Ca$_3$ZnCoO$_6$ in R-3c was studied in r2SCAN+U, where its volume equals 11.3 A^3/atom.
Sr$_3$Tc$_2$O$_5$(OH)$_4$ in C2 was studied in r2SCAN+rVV10, where its volume equals 10.7 A^3/atom.
La$_2$ZnHfO$_6$ in P2$_1$/c was studied in r2SCANh, where its volume equals 13.2 A^3/atom.
Cs$_3$As in R-3 was studied in r2SCAN+rVV10, where its volume equals 93.0 A^3/atom. Experimentally, Cs3As (P63cm) has a volume of 46.77 Å³/atom (293 K, diffraction).